Formula & Symmetry & Case & Theory & Volume [Å³/atom] & experiment \\
\hline
barium & Im$\bar{3}$m & no spin & r2SCAN meta-GGA & 65 & Ba (Im-3m): volume = 62.50 Å³/atom (5 K, diffraction) \\
Au1 F6 Y1 & C2 & - & r2SCAN meta-GGA & 14 & - \\